Calculated properties

* TeSeO6 [R-3], uniaxial [0001] strain of +2.4%: G0W0+BSE BSE refractive index at 589 nm 2.379
* C3S2 [Cmce], at 1 GPa: rVV10 mean atomic volume 18.8 A^3/atom
* ordered Zr0.5Ti0.5N [P-6m2]: r2SCAN+D3(BJ)-ATM mean atomic volume 10.7 A^3/atom
* Sr2MgWO6 [P-1]: DFT-PBEsol (remark: without LO-TO splitting) maximum zone-center phonon frequency (no LO-TO splitting) 836 cm-1 [lab value: Sr2MgWO6 (I4/m): highest zone-centre phonon = 857 cm⁻¹ (powder, Raman)]